[r2SCAN] CdLi2Ge (F-43m, No. 216): bulk modulus = 49 GPa
[r2SCAN] Ge2TcO6 (P21/c, No. 14): bulk modulus = 243 GPa
[r2SCAN] Zn3TeO6 (C2/c, No. 15): bulk modulus = 152 GPa
[r2SCAN] OsTcTe4 (P21/c): bulk modulus = 120 GPa
[r2SCAN] Ac4Mn3AlSi4B12 (C222): bulk modulus = 120 GPa
[r2SCAN] Be4CaSiP2 (R-3m, No. 166): bulk modulus = 90 GPa
[r2SCAN] AlNiS2 (I212121, No. 24): bulk modulus = 91 GPa
[r2SCAN] Cu11Pd3Ni4Co6 (P2/m, No. 10): bulk modulus = 185 GPa
[r2SCAN+U] BaV4O10·4H2O (P-1, No. 2): bulk modulus = 57 GPa
[r2SCAN] VCrH4 (P4/mmm), no spin: bulk modulus = 197 GPa
[r2SCAN] Ni20V3P6 (Fm-3m, No. 225): bulk modulus = 206 GPa
[r2SCAN] Ni6Pt5 (P1): bulk modulus = 216 GPa
[r2SCAN] Ni2Co (Pnma, No. 62): bulk modulus = 223 GPa
[r2SCAN] WCr2N3 (P63/mmc, No. 194): bulk modulus = 270 GPa
[r2SCAN+D4] BiAuLi2 (Pnma, No. 62): bulk modulus = 39 GPa
[r2SCAN] Co3NiTe8 (P-3m1, No. 164): bulk modulus = 41 GPa
[r2SCAN+U] mcbirneyite (V2Cu3O8): bulk modulus = 78 GPa [experimental value: bulk modulus = 52 GPa (high-pressure synchrotron X-ray diffraction)]
[r2SCAN] Ni4HgTl3O14 (R-3m, No. 166): bulk modulus = 203 GPa
[r2SCAN] Co7Si (Fm-3m, No. 225): bulk modulus = 204 GPa
[PBEsol] Mn2La3N6 (I4/mmm, No. 139): bulk modulus = 164 GPa
[r2SCAN] Fe21Zn2Mg7O39N (Cm, No. 8): bulk modulus = 177 GPa
[r2SCAN] MoAl2O6 (P-31m, No. 162): bulk modulus = 261 GPa
[r2SCAN+rVV10] OsTcTaGe (F-43m, No. 216): bulk modulus = 285 GPa
[r2SCAN] Ca2CuO3 (Immm): bulk modulus = 125 GPa